Computed values

compound	space group	system	experiment	theory	remark	result
CrAu$_{2}$	I4/mmm, #139	uniaxial strain ε = +1.2% along [001]	-	PBEsol	-	lattice parameter a 3.378 Å; lattice constant c 8.538 Å; mass density 15.21 g/cc; mean distance to the closest neighbouring atom 2.765 Å; shortest Au–neighbor distance in the first coordination shell 2.765 Å; longest center-to-vertex distance in the Au coordination polyhedron 2.876 Å
ZrTa2Fe3	P4/mmm	spins alternating (110) planes	-	PBEsol	-	DOS within ~0.4 eV of E$_{F}$ 0.986 states/eV per atom; highest spin moment of any atom 0.758 μ_B; ΔE relative to the FM-initialized calculation 30.79 meV per Fe atom
AgZnGaS3	Cm	-1% biaxial strain in the (001) plane	-	PBEsol	-	average volume per atom 20.2 Å3/atom
ZnGaF$_{5}$	Immm, #71	uniaxial strain ε = +1.5% along [100]	-	PBEsol	doubtful: two programs disagree under PBEsol	strain energy E$_{s}$ 1.838 meV atom⁻¹
LiCd$_{2}$GaSe$_{4}$	I$\bar{4}$2m, #121	-	-	MACE-MPA-0+D3(BJ) (machine-learned potential)	-	lowest zone-center optical phonon frequency (negative if imaginary) 50.58 1/cm
ordered Sr$_{0.5}$Ca$_{1.5}$IrAgN	Fmmm, #69	-	-	r2SCAN	-	bulk modulus 83 GPa
ordered In$_{2.5}$Ga$_{0.5}$Se$_{4}$	I$\bar{4}$, #82	-	-	r2SCAN	-	E$_{form}$ -0.59 eV/atom
Rb$_{2}$VSeCl$_{5}$	I4mm, #107	-	-	HSE06	-	calculated smallest valence-to-conduction band gap at the same k-point 2.062 eV; median optical excitation energy 6.570 eV
ordered AsGaS₁.₅Te₁.₅	R3m, #160	-	-	r2SCAN+rVV10	-	DOS within ~0.2 eV of E$_{F}$ 0.131 states/eV per atom
stannite-type Cu$_{2}$CdSiTe$_{4}$	-	+1.2% (110) biaxial strain	-	revPBE0	-	calculated energy gap 1.86 eV
Sn3Ge12Si	R3m	+0.8% biaxial strain in the (0001) plane	-	r2SCAN	-	strain energy E$_{s}$ 1.448 meV atom⁻¹; mean biaxial stress (tension positive) 1.135 GPa
Hg$_{2}$PbS$_{3}$	P$\bar{3}$m1, #164	-	-	MACE-MPA-0 (machine-learned potential)	-	lowest zone-center optical phonon frequency (negative if imaginary) -112.2 1/cm
Zr$_{4}$AlN$_{5}$	R$\bar{3}$m, #166	lattice fixed to that of Zr$_{4}$CrN$_{5}$	-	r2SCAN	-	mean distance to the closest neighbouring atom 2.220 Å; average distance from the Al site to its 6 nearest neighbors 2.146 Å
TiMnRuAl	F$\bar{4}$3m, #216	tetrahedral spin order	-	PBEsol	-	total magnetic moment per atom 0.00 μB per atom
Cu$_{2}$ZnO$_{4}$	Fd$\bar{3}$m, #227	-	-	PBEsol	doubtful: the run may have ended in a false, metastable or unconverged electronic or spin state	E$_{form}$ -0.71 eV/atom
Ir$_{3}$Sn$_{7}$	Im$\bar{3}$m, #229	-	volume = 20.45 Å³/atom (diffraction)	SevenNet-l3i5 (machine-learned potential)	-	average volume per atom 21.6 Å3/atom
Mg$_{3}$Pd$_{4}$Hg$_{2}$	P$\bar{3}$m1, #164	-	-	MACE-MPA-0 (machine-learned potential)	-	E$_{form}$ -0.47 eV/atom
ordered Sn$_{2}$PbS$_{0.5}$Te$_{2.5}$	P3m1, #156	uniaxial strain ε = -1.5% along [11$\bar{2}$0]	-	HSE06	-	lattice parameter a 4.524 Å; lattice constant c 21.95 Å; mass density 6.792 g/cc; mean distance to the closest neighbouring atom 3.006 Å; shortest S–neighbor distance in the first coordination shell 2.791 Å; longest center-to-vertex distance in the S coordination polyhedron 3.323 Å
orthorhombic LaTiO3	Pnma	+0.8% uniaxial strain along [001]	-	r2SCAN	-	DOS within ~0.4 eV of E$_{F}$ 0.485 states/eV per atom; strain energy E$_{s}$ 0.393 meV atom⁻¹; axial stress under uniaxial loading (tensile positive) 1.394 GPa
ordered Hf$_{0.5}$Zr$_{1.5}$PbAs	P3m1, #156	-	-	r2SCAN+rVV10+SOC	-	calculated energy gap 0.00 eV
Mn4Co2SiGe	P-4m2	-	-	PBEsol	-	lattice parameter a 3.954 Å; lattice constant c 5.614 Å; mass density 8.295 g/cc; mean distance to the closest neighbouring atom 2.412 Å
Ni$_{7}$AgCuSn$_{3}$	Imm2, #44	-	-	HSE06	-	E$_{form}$ -0.10 eV/atom
Sr2CuO2I	R-3m	-2.4% biaxial strain in the (0001) plane	-	HSE06	-	calculated energy gap 4.05 eV
C5FeO5	C2/c	-	-	r2SCAN+D3(BJ)	-	shortest O–neighbor distance in the first coordination shell 1.140 Å; longest center-to-vertex distance in the O coordination polyhedron 1.145 Å
InB$_{3}$N$_{4}$	Amm2, #38	+1.5% (010) biaxial strain	-	HSE06	-	calculated energy gap 2.04 eV
La2FeAlO6	Fm-3m	-	-	r2SCAN+rVV10	doubtful: the run may have ended in a false, metastable or unconverged electronic or spin state	total magnetic moment per atom 0.23 μB per atom
chlorosilane (SiH$_{3}$Cl)	Cmc2$_{1}$, #36	-	-	rVV10	-	E$_{form}$ -0.38 eV/atom
Cu$_{8}$Ga	I4/mmm, #139	uniaxial strain ε = -1% along [001]	-	r2SCAN	-	average volume per atom 11.8 Å3/atom
Cr$_{3}$Co	Pm$\bar{3}$n, #223	-	-	MEAM (force field)	-	bulk modulus 190 GPa
ordered In$_{0.25}$Al$_{0.75}$Sb$_{0.75}$As$_{0.25}$	P3m1, #156	-1% (11$\bar{2}$0) biaxial strain	-	HSE06	-	calculated smallest valence-to-conduction band gap at the same k-point 0.336 eV; strain energy E$_{s}$ 2.119 meV atom⁻¹; mean biaxial stress (tension positive) -1.187 GPa
La3Zn4Si2	P-62m	on the lattice of Sc3Zn4Si2	-	r2SCAN+SOC	-	DOS within ~0.2 eV of E$_{F}$ 0.420 states/eV per atom
cubic perovskite PbVO$_{3}$	-	-	-	r2SCAN	-	total magnetic moment per atom 0.20 μB per atom